Computed values

At the HSE06 level, PbCu2GeS4 (No. 152) shows a calculated energy gap of 2.15 eV. Experimentally, PbCu2GeS4 (P31) has a band gap of 1.55 eV (powder, diffuse reflectance).
According to HSE06, Ga2(CN2)3 (No. 167) has a calculated energy gap of 3.07 eV.
According to HSE06, Cd2In2Se5 (No. 160) has a calculated energy gap of 0.55 eV.
At the HSE06 level, Sr4ZrIr2O9 (No. 150) shows a calculated energy gap of 3.59 eV.
According to HSE06, CsNbO3 (Pbcm) has a calculated energy gap of 5.62 eV.
According to G0W0 with spin-orbit coupling, TlBi15O8F32 (P1) has a calculated energy gap of 4.97 eV.
According to HSE06, PtSnSe (Pca21) has a calculated energy gap of 0.69 eV.
At the HSE06 level, KMo2O4 (No. 2) shows a calculated energy gap of 0.65 eV.
At the HSE06 level, GaTi4Ge2SbO16 (No. 51) shows a calculated energy gap of 1.41 eV.
At the r2SCAN level, AgTeO3 (No. 146) shows a calculated energy gap of 1.71 eV.
According to HSE06, Sr2Bi3FeO12 (No. 162) has a calculated energy gap of 2.67 eV.
At the r2SCANh level, Li3AsSe4 (No. 121) shows a calculated energy gap of 2.40 eV.
According to HSE06, Ba18NiHf8O36 (I4/mmm) has a calculated energy gap of 2.39 eV.
At the HSE06 level, PbGd8O13 (No. 11) shows a calculated energy gap of 3.45 eV.
At the HSE06 level, Ca2CdO3 (No. 12) shows a calculated energy gap of 3.94 eV.
According to HSE06, MgCoGaO4 (No. 74) has a calculated energy gap of 4.00 eV.